Calculated properties

At the B3LYP level, iridium dioxide [P4₂/mnm] shows a volume of 10.8 Å³ per atom. Experimentally, it has a volume of 10.68 Å³/atom (diffraction).
At the r2SCANh level, Pt₃Ho [Pm3̄m] shows a volume of 16.8 Å³ per atom. Experiment gives it a volume of 16.78 Å³/atom (diffraction).
According to PBE+D3, trigonal caesium antimony chloride [P321] has a volume of 33.3 Å³ per atom. In the lab, it shows a volume of 33.68 Å³/atom (diffraction).
At the G0W0@r2SCAN level, ThO2 [Fm-3m] (on the r2SCAN structure) shows a computed band gap of 6.84 eV. As measured, it has a band gap of 5.75 eV.
According to revPBE, stibnite antimony(III) sulfide [Pnma] (remark: it relaxed far from the starting structure) has a volume of 34.4 Å³ per atom. In experiments on it, the volume is 24.36 Å³/atom (diffraction).
According to r2SCAN0, PbCu2O2 [C2/c] (on the r2SCAN structure) has a computed least direct gap of 2.61 eV. In the lab, it shows a band gap of 1.7 eV (powder, optical measurement).
According to BLYP, barium magnesium tetrafluoride [Cmc2₁] has a bulk modulus of 56 GPa. When it is measured, the bulk modulus is 60.65 GPa (orthorhombic, 293 K, adiabatic, Hill average of measured single-crystal constants, ultrasonic pulse).
According to LC-ωPBE, YCd4O(BO3)3 [Cm] (on the r2SCAN structure) has a computed least direct gap of 9.49 eV.
According to vdW-DF-cx, L10 iron platinum has a volume of 13.5 Å³ per atom. Measurements on FePt (P4/mmm) find a volume of 13.80 Å³/atom (diffraction).
At the r2SCAN level, spinel zinc gallium oxide (remark: of the electrons alone, at long wavelengths) shows a refractive index of 1.96 and a birefringence of 0.000. Measurements on it find a refractive index of 1.936 (spinel, single crystal, at 800 nm, ellipsometry).
According to revPBE, α′-V₂NaO₅ (remark: in its own antiferromagnetic order) has a net moment of 0.00 μB per atom.
According to r2SCAN+D4, rock-salt RbBr [Fm-3m] has a lattice constant a of 6.897 Å. As measured, it has a = 6.855 Å (rock-salt).
According to r2SCAN, YAG (yttrium aluminum garnet) has a cohesive energy of 6.80 eV per atom.
According to PBEsol, titanium tin carbide MAX phase [P6₃/mmc] has an isotropic shear modulus of 101 GPa, an isotropic Young's modulus of 248 GPa, an isotropic Poisson's ratio of 0.222, an elastic constant C11 of 282 GPa, an elastic constant C12 of 87.4 GPa and an elastic constant C13 of 80.2 GPa. In the lab, it shows a shear modulus of 83.9 GPa, a Young's modulus of 207.4 GPa and a Poisson's ratio of 0.24.
According to B3LYP, joegoldsteinite (manganese thiochromite) has a computed least direct gap of 2.86 eV.
At the B3LYP level, orthorhombic iron diselenide shows a computed least direct gap of 2.81 eV.
According to HSEsol, scheelite-type calcium molybdenum oxide has a highest phonon at Γ with LO-TO splitting of 955 cm⁻¹.
At the RPBE level, La4FeSb2S10 [Pbcm] shows a lattice constant a of 15.327 Å, a lattice constant b of 7.773 Å and a lattice constant c of 13.414 Å. When La4FeSb2S10 (Pbcm) is measured, a = 15.066, b = 7.59, c = 13.341 Å (293 K, diffraction, on the paper's own axes).
At the PBE level, zinc aluminate spinel shows a bulk modulus of 188 GPa. Experiment gives it a bulk modulus of 211 GPa (polycrystal).
According to r2SCAN+D4, fcc palladium has a longitudinal speed of sound of 4.77 km/s, a transverse speed of sound of 2.25 km/s and a Debye temperature of 304 K. Experimentally, Pd (Fm-3m) has a longitudinal speed of sound of 4540 m/s (fcc, 293 K), a transverse speed of sound of 1932 m/s (polycrystal, 293 K) and a Debye temperature of 275 K.
According to RPBE, 2-manganese tetraphosphide has a volume of 14.9 Å³ per atom. In experiments on it, the volume is 14.61 Å³/atom (diffraction).
According to LDA, olivine lithium nickel phosphate has a volume of 9.2 Å³ per atom. Experimentally, it has a volume of 9.81 Å³/atom (diffraction).
At the HSE06 level, hexagonal praseodymium sesquioxide (remark: 4f levels left out) shows a computed band gap of 5.19 eV. As measured, Pr2O3 (P-3m1) has a band gap of 3.5 eV (optical spectra).
According to SCAN, Bi₂Pb₃S₆ [Cmcm] has an energy of formation of -0.45 eV per atom.